When InGaAl2N4 (space group P-42m) is calculated with DFT (PBEsol), the ρ_calc is 5.169 g/cm3, the mean nearest-neighbour distance is 1.945 Å, the a is 4.562 Å, the lattice constant c is 4.546 Å and the mean In-site bond distance (CN = 4) is 2.113 Å.

We ran DFT (r2SCAN) on NaZn2BO3F2 (space group R-3c) (5 GPa) and found that its ρ_calc is 4.087 g/cm3, its mean nearest-neighbour distance is 1.746 Å and its min. NN distance for Zn is 1.863 Å.

When W2TiIrO8 (space group Cmm2) is calculated with DFT (r2SCAN), the ρ_calc is 9.229 g/cm3, the mean nearest-neighbour distance is 1.951 Å, the a is 6.748 Å, the b-axis lattice constant is 6.799 Å, the lattice constant c is 5.771 Å and the mean Ti-site bond distance (CN = 6) is 1.999 Å.

We ran DFT (PBEsol) on CuTaO3 (space group R-3c) and found that its ρ_calc is 8.895 g/cm3, its mean nearest-neighbour distance is 1.976 Å, its a is 5.163 Å, its lattice constant c is 14.19 Å and its mean Cu-site bond distance (CN = 6) is 2.416 Å.

We ran DFT (PBEsol) on Ru3Cu (space group Pmm2) and found that its ρ_calc is 11.73 g/cm3, its mean nearest-neighbour distance is 2.574 Å, its a is 2.688 Å, its b-axis lattice constant is 4.206 Å, its lattice constant c is 4.591 Å and its mean Cu-site bond distance (CN = 12) is 2.632 Å.

When Sn5Ge4C (space group R3m) is calculated with DFT (PBEsol), the ρ_calc is 5.741 g/cm3, the mean nearest-neighbour distance is 2.474 Å, the a is 4.150 Å, the lattice constant c is 52.13 Å and the mean C-site bond distance (CN = 4) is 2.390 Å.

We ran DFT (PBEsol) on KBr2Cl (space group P4/mmm) and found that its ρ_calc is 2.546 g/cm3, its mean nearest-neighbour distance is 2.668 Å, its a is 4.356 Å, its lattice constant c is 8.054 Å and its mean K-site bond distance (CN = 4) is 3.080 Å.

When LaPt5 (space group P6/mmm) is calculated with DFT (PBEsol), the ρ_calc is 16.84 g/cm3, the mean nearest-neighbour distance is 2.756 Å, the a is 5.382 Å, the lattice constant c is 4.380 Å and the mean distance between the Pt site and its first-shell neighbors is 2.687 Å. Experiment gives it a = 5.393, c = 4.388 Å.